Computed values

Calculations on Cl1 Li1 O1 Rb2 [P4/mmm, #123] with MS0 yield a volume of 24 Å³/atom.
With DFT-HSE06, we obtain for Mo2Cr3Fe [R-3m] (-1.5% uniaxial strain along [11-20]) a theoretical band gap of 0.0 eV.
Calculations on CaScAu2Ga2 [P-3m1] (on the lattice of SrScAu2Ga2) with DFT-HSE06 (remark: without LO-TO splitting) yield a highest zone-center phonon of 216 cm-1.
With DFT (LDA), we obtain for intermetallic Mg2HfZrRh4 [P4/mmm, #123] a volume of 15 Å³/atom.
Calculations on NbIrSi [F-43m] with DFT-PBEsol yield an electron effective mass of 0.20 m_e.
With DFT-PBEsol, we obtain for magnesium zinc fluoride (MgZn2F6) [P-31m, #162] a theoretical smallest direct gap of 4.726 eV.
Calculations on titanium rhodium germanide (TiRh2Ge2) [I4/mmm, #139] (+2% biaxial strain parallel to (001)) with DFT-r2SCAN (remark: without LO-TO splitting) yield a highest zone-center phonon of 337 cm-1.
With DFT-HSE06, we obtain for cesium silver osmium oxide (CsAgOsO4) [I-4, #82] a theoretical band gap of 2.0 eV.
Calculations on intermetallic CaNiSn [P4/nmm, #129] with PET-OMat-S (machine-learned potential) yield a bulk modulus of 54 GPa.
With DFT (LDA), we obtain for KRb2Sc3Te6 [Cm] (remark: doubtful) an electron effective mass of 0.58 m_e.
With DFT-r2SCAN, we obtain for intermetallic TiCuIn [P6_3/mmc, #194] an elastic constant C33 of 180.4 GPa, an elastic constant C44 of 57.75 GPa, a Drude plasma energy (mean over directions) of 4.231 eV, a Drude plasma energy (in the basal plane) of 2.823 eV, a Drude plasma energy (along c) of 6.144 eV and a resistivity times mean free path, ρλ (mean over directions) of 10.06 10⁻¹⁶ Ω m².
With DFT-r2SCAN, we obtain for magnesium titanium oxide (MgTi2O4) [Fd-3m, #227] (+3% (110) biaxial strain, out-of-plane dimension fixed) (remark: without LO-TO splitting) a highest zone-center phonon of 598 cm-1.
Calculations on SrGaInS4 [P4/nbm] with DFT-r2SCAN yield a lowest optical phonon at the zone centre (negative if imaginary) of 49.96 cm⁻¹, a mean electronic relative permittivity of 5.015, a long-wavelength refractive index (mean over directions) of 2.239 and a birefringence (extraordinary less ordinary index) of 0.270.
Calculations on alpha-PbO2-type SnO2 [Pbcn] with DFT (LDA) yield a volume of 11 Å³/atom. As measured, SnO2 (P42/mnm) has a volume of 11.91 Å³/atom (diffraction).
With PET-MAD-S 1.6+D3(BJ) (machine-learned potential), we obtain for MgZnPb2Br8 [C2/m] (-4.5% uniaxial strain along [010]) (remark: without LO-TO splitting) a highest zone-center phonon of 250 cm-1.
With PET-MAD-S 1.6 (machine-learned potential), we obtain for B2NP [I-42d] (remark: without LO-TO splitting) a highest zone-center phonon of 937 cm-1.
Calculations on Sb4AlNAs4 [I-4] (-0.5% uniaxial strain along [110]) with DFT-PBEsol (remark: without LO-TO splitting) yield a highest zone-center phonon of 382 cm-1.
With DFT-r2SCAN, we obtain for intermetallic SrYAg2 [P4/mmm, #123] a resistivity at 300 K of 21 μΩ cm.
Calculations on As2 Au1 Ge1 [C2/m, #12] (-0.75% biaxial strain parallel to (010)) with DFT-PBEsol yield a longest distance from Ge to its first shell of neighbours of 2.743 Å and a strain normal to the (010) plane of 0.736 %.
Calculations on As1 Ga5 N2 P2 [Imm2, #44] with DFT-PBEsol yield a formation energy of -0.3 eV/atom.
With DFT (LDA), we obtain for intermetallic Ta4Au [I4/m, #87] a volume of 17 Å³/atom.
With DFT-r2SCAN, we obtain for cadmium manganese titanium oxide (CdMn2TiO6) [R3, #146] (lattice parameters set to CdMn2SnO6 values) a largest spin moment on one atom of 4.222 μB.
With DD-r²SCANH, we obtain for Cs2K2ZnAs2 [R-3m] (on the lattice of Cs2K2ZnSb2) a theoretical band gap of 1.5 eV.
With DFT-r2SCAN, we obtain for intermetallic La2IrPd [Amm2, #38] a density of states within about 0.2 eV of the Fermi level of 0.542 states/eV per atom, a mean Fermi velocity of 5.530 10⁵ m/s, a Drude plasma energy (mean over directions) of 4.423 eV and a resistivity times mean free path, ρλ (mean over directions) of 15.25 10⁻¹⁶ Ω m².
With SevenNet-l3i5 (machine-learned potential), we obtain for C1 Hf1 N3 Ta3 [P3m1, #156] a bulk modulus of 330 GPa.
With DFT-HSE06, we obtain for As2 In4 N1 P1 [P-42m, #111] (remark: without LO-TO splitting) a highest zone-center phonon of 429 cm-1.
With DFT-PBEsol, we obtain for Ag1 B1 O4 Sn1 [I-4, #82] a theoretical band gap of 0.5 eV.
With DFT-r2SCAN, we obtain for α-germanium telluride a lattice constant a of 4.187 Å, a lattice constant c of 11.07 Å, a density of 5.935 g/cm³, a mean distance to the nearest neighbour of 2.813 Å, a shortest distance from Te to its first shell of neighbours of 2.813 Å and a longest distance from Te to its first shell of neighbours of 3.303 Å. Measurements on GeTe (R3m) find a = 4.17, c = 10.66 Å (rhombohedral) and a density of 6.14 g/cm³.
With HISS, we obtain for intermetallic BaGa [R-3m, #166] a volume of 40 Å³/atom.
With DFT (LDA), we obtain for rhombohedral barium titanate a theoretical band gap of 2.3 eV. In the lab, BaTiO3 (tetragonal, P4mm) shows a band gap of 3.2 eV.
Calculations on cobalt phosphosulfide [Pmn2_1, #31] with HSE12s yield a theoretical smallest direct gap of 2.090 eV and a hole mass (harmonic mean over directions) of 0.333 m_e.
With SG4, we obtain for HfTaIr2 [Pm] a formation energy of -0.7 eV/atom.